BiO2 (bismuth dioxide) (C2/c), +2% biaxial strain in the (001) plane / GGA-PBEsol / directional harmonic mean hole mass ⟨1/m_h*⟩⁻¹: 1.766 m_0 / strain energy: 5.144 meV per atom / mean in-plane stress σ_∥ (positive = tensile): 3.054 GPa
SiTe (silicon monotelluride) (Cmc21), -0.75% uniaxial strain along [001] / TASK / directional harmonic mean hole mass ⟨1/m_h*⟩⁻¹: 0.674 m_0
SiGe (P-6m2), -0.75% biaxial strain in the (10-10) plane / GLLB-SC / directional harmonic mean hole mass ⟨1/m_h*⟩⁻¹: 0.206 m_0
lithium zinc aluminum oxide LiZn2AlO4 (I-42m) / r²SCAN / directional harmonic mean hole mass ⟨1/m_h*⟩⁻¹: 1.072 m_0
CdMg4Se3Te2 (Cm) / DFT-LDA / directional harmonic mean hole mass ⟨1/m_h*⟩⁻¹: 0.560 m_0
CdGeO6Zn3 (R3m) / r²SCAN (remark: doubtful: the gap is so narrow that the bands may be inverted) / directional harmonic mean hole mass ⟨1/m_h*⟩⁻¹: 0.342 m_0
SnF4 (tin(IV) fluoride) (C2/c) / rVV10 / directional harmonic mean hole mass ⟨1/m_h*⟩⁻¹: 1.383 m_0
C5H10CdN4O4S2 (P212121) / r2SCAN+D3(BJ) (remark: doubtful) / directional harmonic mean hole mass ⟨1/m_h*⟩⁻¹: 5.785 m_0
BaGe3Te4 (Pm), +1.5% biaxial strain in the (100) plane / GLLB-SC / directional harmonic mean hole mass ⟨1/m_h*⟩⁻¹: 0.521 m_0
rhombohedral bismuth ferrite / vdW-DF-C09 / directional harmonic mean hole mass ⟨1/m_h*⟩⁻¹: 2.927 m_0 / largest atomic spin magnetic moment: 3.642 μB [expt.: ordered moment 3.9 μB (for Fe, give or take 0.2, including the spin that spreads onto neighbouring oxygen, at 5 K, by inelastic neutron scattering, on a single crystal)]
In2Al4PSb5 (Cm) / GGA-PBEsol / directional harmonic mean hole mass ⟨1/m_h*⟩⁻¹: 0.123 m_0
BrClFH3Pb (Pnma), at 4 GPa / SOGGA11 / directional harmonic mean hole mass ⟨1/m_h*⟩⁻¹: 0.991 m_0
CdS4Te2Zn5 (R3) / r²SCAN / directional harmonic mean hole mass ⟨1/m_h*⟩⁻¹: 0.366 m_0 / polycrystalline shear modulus in the Voigt-Reuss-Hill approximation: 28.29 GPa / VRH-averaged elastic modulus E: 74.00 GPa / elastic stiffness coefficient c11: 104.8 GPa / elastic stiffness coefficient c12: 47.89 GPa
Ga2B4N3As3 (Amm2) / rVV10 / directional harmonic mean hole mass ⟨1/m_h*⟩⁻¹: 0.434 m_0
Mo2S2SeTe, sheet, +1.6% biaxial strain in its plane / GGA-PBEsol (remark: doubtful) / directional harmonic mean hole mass ⟨1/m_h*⟩⁻¹: 1.823 m_0
AsBaFMgO4 (C2/c) / mBJ (remark: doubtful) / directional harmonic mean hole mass ⟨1/m_h*⟩⁻¹: 3.211 m_0
scandium aluminum nitride Sc2AlN3 (Cmc21) / DFT-LDA / directional harmonic mean hole mass ⟨1/m_h*⟩⁻¹: 0.413 m_0
ordered InP0.2As0.8 (Imm2) / r²SCAN (remark: doubtful: the gap is so narrow that the bands may be inverted) / directional harmonic mean hole mass ⟨1/m_h*⟩⁻¹: 0.059 m_0
zirconium platinum arsenide Zr3Pt4As4 (I-42m), on the lattice of Zr3Pt4Sb4 / r2SCAN+D3(BJ) (remark: doubtful) / directional harmonic mean hole mass ⟨1/m_h*⟩⁻¹: 0.342 m_0
PbBi2S4 (R-3m) / r²SCAN / directional harmonic mean hole mass ⟨1/m_h*⟩⁻¹: 0.663 m_0
Al4Ga2P3Sb3 (P-4m2), -3.6% biaxial strain in the (001) plane, other dimensions held / r²SCAN / directional harmonic mean hole mass ⟨1/m_h*⟩⁻¹: 0.229 m_0 / strain energy: 34.20 meV per atom / mean in-plane stress σ_∥ (positive = tensile): -6.655 GPa
Rb2SnCl6 (rubidium hexachlorostannate) (Fm-3m), on the lattice of K2SnCl6 / WC (remark: doubtful) / directional harmonic mean hole mass ⟨1/m_h*⟩⁻¹: 1.233 m_0
cesium potassium silver antimonide Cs3KAg2Sb2 (Pm) / TPSS / directional harmonic mean hole mass ⟨1/m_h*⟩⁻¹: 1.919 m_0
tetragonal zircon BiVO4 (I41/amd), +0.8% biaxial strain in the (100) plane / r²SCAN / directional harmonic mean hole mass ⟨1/m_h*⟩⁻¹: 0.803 m_0 / strain energy: 1.425 meV per atom / mean in-plane stress σ_∥ (positive = tensile): 2.240 GPa